crystal; symmetry; case; functional; remark; result; observed
rhombohedral ordered Sn₀.₂₅Ge₀.₇₅; #160; under biaxial strain of +0.5% in the (0001) plane; GGA-PBEsol; -; out-of-plane strain ε⊥ for the (0001) orientation -0.232 %; -
monoclinic Fe₃CoB₄; #6; ε_[001] = -2%, uniaxial; GGA-PBE; -; "a 3.987 Å; unit cell dimension b 2.997 Å; unit-cell edge length c 5.262 Å; ρ_calc 7.124 g/cc; mean NN distance 1.962 Å; shortest B–neighbor distance in the first coordination shell 1.809 Å"; -
trigonal Sn₃SSe₅; #156; -; rev-vdW-DF2; -; reciprocal of the direction-averaged inverse hole effective mass 0.664 m_e; -
orthorhombic Cs₂LiVS₄; #70; -; TPSS; -; calculated minimum direct energy gap 1.786 eV; -
Sr2NbInO6; Fm-3m; at 1.5 GPa; HSE06@PBE; -; calculated energy gap 5.7 eV; -
Ge5C; P-62m; +2% biaxial strain in the (0001) plane; PET-MAD-S 1.6 (machine-learned potential); -; mean atomic volume 19 Å³/atom; -
tetragonal NaZnAs; #129; -; r²SCAN; -; mean atomic volume 20 Å³/atom; -
tetragonal Sr₃Hf₂ZrO₉; #123; under biaxial strain of -1.5% in the (001) plane; SevenNet-l3i5 (machine-learned potential); -; "E(ε) − E(0) 7.870 meV/atom; mean biaxial stress (tension positive) -6.031 GPa"; -
orthorhombic SnPb₃S₄; #65; 4 GPa; GGA-PBEsol; -; mean atomic volume 24 Å³/atom; -
tetragonal PbRu₂ZrO₆; #123; -; DFT-LDA; doubtful; formation energy -1.6 eV atom⁻¹; -
indium monosulfide; -; two-dimensional (2D) nanosheet, ΔL/L0 = +3.2% along the in-plane direction orthogonal to a shortest lattice vector, other dimensions clamped; GGA-PBEsol; -; "mean NN distance 2.528 Å; thickness excluding van der Waals radii 5.088 Å; shortest S–neighbor distance in the first coordination shell 2.528 Å; longest S–neighbour distance in the first coordination sphere 2.542 Å"; -
monoclinic HfVO₄; #7; -; SCAN; doubtful: it includes the strain energy of another functional's geometry; formation energy -3.3 eV atom⁻¹; -
hexagonal IrCuAl₆; #187; 5 GPa; r²SCAN; -; calculated energy gap 0.0 eV; -
orthorhombic Ca₂ZrTiO₆; #25; -; PBEsol+U; doubtful: it relaxed to a cell whose proportions differ from the given one's by over 8%; mean atomic volume 13 Å³/atom; -
monoclinic copper cobalt tin selenide; #5; under biaxial strain of +3% in the (001) plane; r²SCAN; -; largest atomic spin magnetic moment 2.338 Bohr magnetons; -
cubic germanium telluride; #216; -; GGA-PBEsol; -; mean atomic volume 36 Å³/atom; GeTe (Fm-3m): volume = 27.16 Å³/atom (diffraction)